Compound & Symmetry & Case & Functional & Remark & Result & experiment \\
\hline
B1 PbS & - & - & B3LYP & - & unit-cell parameter a 6.076 Å & a = 5.936 Å (halite, 298 K) \\
Cl2 Yb1 & Pbca, orthorhombic & - & LAK & - & unit-cell parameter a 6.711 Å; b lattice parameter 13.101 Å; c lattice constant 6.906 Å & a = 6.7, b = 13.18, c = 6.96 Å (diffraction, on the paper's own axes) \\
orthorhombic CsPbBr3 & Pnma, orthorhombic & crystal structure from r2SCAN with D4 dispersion & DFT-r2SCAN & of the electrons alone, at long wavelengths & refr. index 2.01; optical anisotropy Δn 0.0450 & - \\
Bi1 O12 P3 Pb3 & Cc, monoclinic & - & optB88-vdW & - & unit-cell parameter a 10.451 Å; b lattice parameter 14.747 Å; c lattice constant 9.043 Å; beta 125.19 degrees & - \\